Calculated properties

Ni₂CoPt₆Cd₃ in C2/m, No. 12 / LDA / theoretical band-gap energy: 0.00 eV
Pb₂ZrTiO₆ (PZT 50/50) in Cm, No. 8, -4.5% biaxial strain parallel to (010) / HSE / theoretical band-gap energy: 3.17 eV
GaBNAs in P6̄m2, No. 187, -3% biaxial strain parallel to (0001) / r2SCAN+D3(BJ) / theoretical band-gap energy: 0.26 eV
ZrRu₂Ge in P4/mmm, No. 123 / LDA / theoretical band-gap energy: 0.00 eV
AuZnSr₃Ba in Pmm2, No. 25 / GGA-PBEsol / theoretical band-gap energy: 0.00 eV
In₂Cu₂S₃O in Cm, No. 8 / DD-r2SCANH / theoretical band-gap energy: 1.56 eV
NbB (niobium monoboride) in P2₁/m, No. 11 / r2SCAN+SOC / theoretical band-gap energy: 0.00 eV; vs measured: NbB (Cmcm): band gap 0 eV (a metal, no gap)
BiCu₃S₄ in I4̄2m, No. 121, in the unit cell of Cu₃SbS₄ / r²SCAN / theoretical band-gap energy: 0.00 eV
InCu₂BaS₄ in I4̄2m, No. 121 / HSE / theoretical band-gap energy: 0.00 eV
Y2Se3 in R-3m / r2SCAN+rVV10 / theoretical band-gap energy: 2.08 eV
SnNa₂GeCl₆ in R3, No. 146 / EV93 / theoretical band-gap energy: 3.25 eV
SnCdLi₂ in F4̄3m, No. 216 / optB88-vdW / theoretical band-gap energy: 0.00 eV
Pt₂Sc₃ in P3̄m1, No. 164 / HSE / theoretical band-gap energy: 0.00 eV
Al₇Cu in Cmmm, No. 65 / r2SCAN+D3(BJ)+SOC / theoretical band-gap energy: 0.00 eV
GaNi₄Y in Cmmm, No. 65, in the unit cell of YNi₄Si / HSE / theoretical band-gap energy: 0.00 eV
Ti₂Hf₂CN₃ in Pmm2, No. 25 / LAK / theoretical band-gap energy: 0.00 eV
TaAlPb₂O₆ in Fm3̄m, No. 225, in the unit cell of Ba₂AlTaO₆ / HSE / theoretical band-gap energy: 3.79 eV
TiTeSe in Cm, No. 8 / HSE12+SOC / theoretical band-gap energy: 0.00 eV
half-Heusler CdLiSb / GGA-PBEsol / theoretical band-gap energy: 0.30 eV
AlAuZr in Amm2, No. 38 / LDA / theoretical band-gap energy: 0.00 eV
Cs2NaZnF6 in Fm-3m / HSEsol / theoretical band-gap energy: 0.00 eV
Rh3CuAl2 in P4/mmm / HSE / theoretical band-gap energy: 0.00 eV
Ga₃IrLa in I4mm, No. 107, in the unit cell of LaNiGa₃ / GGA-PBEsol / theoretical band-gap energy: 0.00 eV
SnSi₅ in P3m1, No. 156 / r²SCAN / theoretical band-gap energy: 0.23 eV